DFT results

ordered ZnS<sub>0.25</sub>Se<sub>0.5</sub>Te<sub>0.25</sub> in P-4m2 by HISS+SOC → calculated smallest direct gap 2.284 eV, hole mass (harmonic mean over directions) 0.321 m_e
ZrVCSi in P-3m1, on the lattice of TiVCSi by r2SCAN → mean distance to the nearest neighbour 2.188 Å, mean distance from the Zr site to its 3 nearest neighbours 2.183 Å
FrBa<sub>2</sub>F<sub>5</sub> in I4/mmm by HSE06 → mean electron effective mass 0.47 electron masses
AgRhCuSi in F-43m by LDA → volume 13 Å³ per atom
IrCu<sub>2</sub> in C2/m by LDA → formation energy 0.2 eV per atom
GaAl2N2As in Cm, on the lattice of GaAl2N2P by r2SCAN → density of states within about 0.2 eV of the Fermi level 0.036 states/eV per atom
MgCuP in F-43m by PBEsol → lowest optical phonon at the zone centre (negative if imaginary) 132.1 cm⁻¹, birefringence (extraordinary less ordinary index) 0.000
CaCu<sub>2</sub>Si in R-3m by PBEsol → calculated band gap 0.0 eV
Nb<sub>2</sub>AlC in R-3m by HSE06 → calculated band gap 0.0 eV [experiment: Nb2AlC (MAX phase): band gap = 0 eV (metallic, no gap)]
diindium trisulfide in Pbcn by r2SCAN (remark: without LO-TO splitting) → highest zone-center phonon frequency 360 cm⁻¹ [experiment: In2S3 (tetragonal defect spinel, I41/amd): highest zone-centre phonon = 367 cm⁻¹ (Raman scattering)]
Mg<sub>2</sub>HgO<sub>3</sub> in P4<sub>2</sub>/mmc by PBEsol (remark: doubtful) → static dielectric constant 10
Sr<sub>6</sub>Te<sub>4</sub>SSe in C2/m by PET-OMAD-S (machine-learned potential) → bulk modulus 38 GPa
HfPdSn in Cmcm by PBEsol → transverse speed of sound in a polycrystal 2.147 km/s, elastic Debye temperature 271.2 K
xenon in Pm-3n by rVV10 → calculated smallest direct gap 5.381 eV [experiment: Xe (Fm-3m): band gap = 9.3 eV (exciton series limit in absorption and reflection)]
VPt in P4/mmm by r2SCAN (remark: without LO-TO splitting) → highest zone-center phonon frequency 231 cm⁻¹
Hf2Ga in I4/mmm by N12 → bulk modulus 127 GPa